Calculated properties

Within GGA-PBE, rock-salt TiC in Fm-3m, cubic is found to have a cell volume per atom of 10 Å3/atom. When it is measured, the volume is 10.13 Å³/atom (diffraction).